Calculated properties

Formula; Space group; Case; expt.; Method; Remark; Result
tetragonal BTO; -; +1.6% biaxial strain in the (110) plane; unstrained BaTiO3 (P4mm): volume 12.85 Å³/atom (diffraction); PET-OMat-S+D3(BJ) (machine-learned potential); -; mean atomic volume 13 Å³/atom
germania; P6₃22, #182; -; GeO2 (phase not stated): formation enthalpy -138.7 kcal/mol, or -2.005 eV/atom (crystalline); SevenNet-0 (machine-learned potential); -; formation energy -1.6 eV per atom
GeBiSbTe4; -; sheet, -1.5% uniaxial strain along a shortest lattice vector; -; DFT-PBEsol; doubtful; ionisation energy 4.5 eV
ZrTiN₂; P3m1, #156; -; -; DFT (LDA); -; mean atomic volume 10 Å³/atom